## tetragonal Nb₂MoCo (P4/mmm, No. 123)
DFT-PBEsol results
lattice constant a: 3.158 Å
lattice constant c: 6.043 Å
density: 9.385 g/cm³
mean distance to the nearest neighbour: 2.685 Å
shortest distance between two atoms: 2.674 Å

## trigonal WTiC₂ (P31m, No. 157)
DFT-r2SCAN results
lattice constant a: 5.195 Å
lattice constant c: 5.777 Å
density: 9.434 g/cm³
mean distance to the nearest neighbour: 2.084 Å
shortest distance between two atoms: 2.004 Å

## SrY3Zn4 (P4/mmm)
DFT-r2SCAN results
lattice constant a: 5.163 Å
lattice constant c: 7.194 Å

## tetragonal Ca₃PdAg₂ (P4/mmm, No. 123), gold at the palladium position (Au_Pd), 1-in-4 replacement
DFT-r2SCAN results
lattice constant a: 3.648 Å
lattice constant c: 10.81 Å
mean distance from the doped site to its 8 nearest neighbours: 3.102 Å
change in volume per atom: 0.840 %

## NiAs-type PtSn
DFT-r2SCAN results
lattice constant a: 4.142 Å
lattice constant c: 5.466 Å
expt.: a = 4.101, c = 5.441 Å (diffraction)

## triclinic ordered Sn₀.₄Ge₀.₂Si₀.₄ (P1, No. 1), arsenic at the silicon position (As_Si) (site 2 of 4), 1-in-12 replacement
DFT-r2SCAN results
lattice constant a: 4.216 Å
lattice constant b: 5.964 Å
lattice constant c: 11.10 Å
mean distance from the doped site to its 4 nearest neighbours: 2.569 Å
change in volume per atom: 1.375 %

## orthorhombic ordered Ga₀.₇₅Al₀.₂₅As (Pmm2, No. 25), silicon at the gallium position (Si_Ga) (site 2 of 2), with 16.7% silicon
DFT-PBEsol results
lattice constant a: 4.053 Å
lattice constant b: 8.066 Å
lattice constant c: 5.631 Å
mean distance from the doped site to its 4 nearest neighbours: 2.410 Å
change in volume per atom: -0.003 %

## cubic RhCo₃ (Pm-3m, No. 221), copper at the rhodium position (Cu_Rh), 1-in-8 replacement
DFT-PBEsol results
lattice constant a: 3.561 Å
mean distance from the doped site to its 12 nearest neighbours: 2.489 Å
change in volume per atom: -0.725 %

## GdCoC (P42/mmc), N substituting for C, 1 in 8
DFT-PBEsol results
lattice constant a: 3.575 Å
lattice constant c: 6.960 Å
mean distance from the doped site to its 2 nearest neighbours: 1.814 Å
change in volume per atom: -0.718 %

## monoclinic Ag₂HgSnSSe₃ (Cm, No. 8), gold at the mercury position (Au_Hg), 1-in-4 replacement
DFT-r2SCAN results
lattice constant a: 8.368 Å
lattice constant b: 8.463 Å
lattice constant c: 7.376 Å
mean distance from the doped site to its 4 nearest neighbours: 2.578 Å
change in volume per atom: -1.136 %

## trigonal Ca₆Pd₂Ge (P31m, No. 157)
DFT-r2SCAN results
lattice constant a: 7.817 Å
lattice constant c: 4.686 Å

## TiIr3O8 (R-3), N substituting for O (next to 3 Ir), 1 in 16
DFT-r2SCAN results
lattice constant a: 6.960 Å
lattice constant c: 8.386 Å
mean distance from the doped site to its 3 nearest neighbours: 1.926 Å
change in volume per atom: 0.074 %

## rhombohedral MgNi₄Ga₃ (R-3m, No. 166), aluminum at the gallium position (Al_Ga) (8-fold site), 1-in-12 replacement
DFT-r2SCAN results
lattice constant a: 4.102 Å
lattice constant c: 20.15 Å
mean distance from the doped site to its 8 nearest neighbours: 2.467 Å
change in volume per atom: -0.172 %

## Ag2Sn3Se8 (C2/m)
DFT-PBEsol results
lattice constant a: 12.67 Å
lattice constant b: 7.565 Å
lattice constant c: 6.930 Å

## orthorhombic RuCoNi (Pmm2, No. 25)
DFT-PBEsol results
lattice constant a: 2.573 Å
lattice constant b: 3.558 Å
lattice constant c: 7.525 Å
density: 10.54 g/cm³
mean distance to the nearest neighbour: 2.428 Å
shortest distance between two atoms: 2.378 Å

## orthorhombic FeIr₅ (Cmmm, No. 65)
DFT-r2SCAN results
lattice constant a: 3.835 Å
lattice constant b: 11.45 Å
lattice constant c: 3.814 Å

## chalcopyrite CuGaS₂
DFT-r2SCAN results
lattice constant a: 5.320 Å
lattice constant c: 10.50 Å
expt.: a = 5.36 Å (298 K)

## CsRb2BiF6 (R3), Zr substituting for Bi, 1 in 4
DFT-PBEsol results
lattice constant a: 6.899 Å
lattice constant c: 16.73 Å
mean distance from the doped site to its 6 nearest neighbours: 2.019 Å
change in volume per atom: -1.696 %

## rutile VO2 (P42/mnm), Ti substituting for V, 1 in 8
DFT-r2SCAN results
lattice constant a: 4.545 Å
lattice constant c: 2.853 Å
mean distance from the doped site to its 6 nearest neighbours: 1.955 Å
change in volume per atom: 1.014 %

## blue gold (AuIn₂)
DFT-r2SCAN results
lattice constant a: 6.574 Å
expt.: a = 6.51 Å (CaF2 type)

## rhombohedral ordered In₀.₅Ga₀.₅As (R-3m, No. 166), silicon at the gallium position (Si_Ga), 1-in-7 replacement
DFT-PBEsol results
lattice constant a: 3.882 Å
lattice constant c: 18.82 Å
mean distance from the doped site to its 6 nearest neighbours: 2.557 Å
change in volume per atom: -0.505 %

## orthorhombic La₂AgCu₃ (Fmmm, No. 69), palladium at the silver position (Pd_Ag), 1-in-6 replacement
DFT-r2SCAN results
lattice constant a: 7.759 Å
lattice constant b: 8.801 Å
lattice constant c: 15.25 Å
mean distance from the doped site to its 3 nearest neighbours: 2.606 Å
change in volume per atom: -0.523 %

## SrCu2O3 (Cmmm), Co substituting for Cu, 8.33% Co
DFT-r2SCAN results
lattice constant a: 3.939 Å
lattice constant b: 11.50 Å
lattice constant c: 3.503 Å
change in volume per atom: 0.237 %

## orthorhombic NbPtPd₄ (Cmmm, No. 65)
DFT-r2SCAN results
lattice constant a: 3.941 Å
lattice constant b: 11.72 Å
lattice constant c: 3.974 Å
density: 12.92 g/cm³
mean distance to the nearest neighbour: 2.739 Å
shortest distance between two atoms: 2.726 Å

## Ca2LaRuO6 (R-3), Fe substituting for Ru, 1 in 4
DFT-r2SCAN results
lattice constant a: 5.899 Å
lattice constant c: 13.79 Å
mean distance from the doped site to its 6 nearest neighbours: 1.889 Å
change in volume per atom: -1.456 %

## Cd5HgS4Se2 (P3m1), Ag substituting for Hg, 1 in 4
DFT-r2SCAN results
lattice constant a: 4.212 Å
lattice constant c: 20.67 Å
mean distance from the doped site to its 4 nearest neighbours: 2.550 Å
change in volume per atom: -0.588 %

## D019 MoCo₃, tungsten at the molybdenum position (W_Mo), 1-in-6 replacement
DFT-PBEsol results
lattice constant a: 5.037 Å
lattice constant c: 4.031 Å
mean distance from the doped site to its 12 nearest neighbours: 2.518 Å
change in volume per atom: 0.124 %

## tetragonal Hf₃FePt₁₂ (P4/mmm, No. 123), zirconium at the hafnium position (Zr_Hf) (site 1 of 2), 1-in-6 replacement
DFT-r2SCAN results
lattice constant a: 3.985 Å
lattice constant c: 15.89 Å
mean distance from the doped site to its 12 nearest neighbours: 2.830 Å
change in volume per atom: 0.146 %

## monoclinic NaC₂O₂ (P2₁/c, No. 14)
DFT-r2SCAN results
lattice constant a: 3.473 Å
lattice constant b: 6.792 Å
lattice constant c: 10.27 Å
expt.: a = 3.493, b = 6.815, c = 10.352 Å (295 K, X-ray powder diffraction, on the paper's own axes)

## Cu2CdGeTe4 (I-42m), In substituting for Cu, 1 in 8
DFT-r2SCAN results
lattice constant a: 6.281 Å
lattice constant c: 12.12 Å
mean distance from the doped site to its 4 nearest neighbours: 2.823 Å
change in volume per atom: 4.127 %

## anatase TiO₂, hafnium at the titanium position (Hf_Ti), (001)-oriented, in-plane biaxial strain of -1%, 1 of 10 sites doped
DFT-PBEsol results
lattice constant a: 3.736 Å
lattice constant c: 9.904 Å
mean distance from the doped site to its 6 nearest neighbours: 2.036 Å
change in volume per atom: 1.913 %

## SnGeO3 (R-3)
r²SCAN+rVV10 results
lattice constant a: 4.924 Å
lattice constant c: 20.86 Å
density: 5.444 g/cm³
mean distance to the nearest neighbour: 1.935 Å
mean spacing of the layers: 6.954 Å